Computed values

When Al2S3 (space group Imm2) is calculated with r²SCAN, the G_Hill is 24.46 GPa, the VRH-averaged elastic modulus E is 59.74 GPa, the Poisson's ratio from the Hill-averaged bulk and shear moduli is 0.221, the longitudinal sound speed in the polycrystalline material is 5.468 km s⁻¹ and the polycrystalline shear wave velocity is 3.272 km s⁻¹.
We ran rev-vdW-DF2 on 3R-MoS2 (-1.6% (0001) biaxial strain) and found that its strain perpendicular to the (0001) plane is 1.012 %.
When NbAu2 (space group P6/mmm) is calculated with PET-MAD-S 1.6 (machine-learned potential), the V/N is 17.3 Å³ per atom. Experimentally, NbAu2 (P6/mmm) has a volume of 16.89 Å³/atom (diffraction).
We ran r²SCAN on InGa2P2As (space group I-4m2) (under 1 GPa pressure) (remark: without LO-TO splitting) and found that its highest Γ-point phonon frequency is 361 cm^-1.
We ran r²SCAN on TaPd3 (space group Pmmn) (in the TaNi3 lattice) and found that its computed E_g is 0.00 eV.
When Hf2GaAl3 (space group R-3m) is calculated with v2-sregTM, the computed E_g is 0.00 eV.
We ran r2SCAN+D3(BJ) on InSiTe3 (space group P-31m) (+0.8% (0001) biaxial strain) (remark: without LO-TO splitting) and found that its highest Γ-point phonon frequency is 489 cm^-1.
We ran PBEsol on InGa4P5 (space group R3m) and found that its hole effective mass (harmonic mean over directions) is 0.250 mₑ.
When In3Al2AsSb4 (space group R3m) (under 1 GPa pressure) is calculated with r²SCAN, the unit-cell edge length a is 4.438 Å, the c-axis length is 54.26 Å, the mass density is 5.169 g/cm³, the mean nearest-neighbour (NN) spacing is 2.656 Å, the minimum distance from Al to its nearest neighbors is 2.447 Å and the maximum distance from Al to its first-shell neighbors is 2.693 Å.
When CuAgGa2S2Se2 (space group P1) is calculated with PBEsol, the electron band mass is 0.08 mₑ.
When ScNbO4 (space group C2/c) is calculated with rSCAN, the computed E_g is 3.76 eV. When ScNbO4 (monoclinic wolframite-type, P2/c) is measured, the band gap is 4.8 eV (powder, UV-vis diffuse reflectance).
We ran HSE06 on HfSi2C3 (space group Pmm2) and found that its V/N is 12.0 Å³ per atom.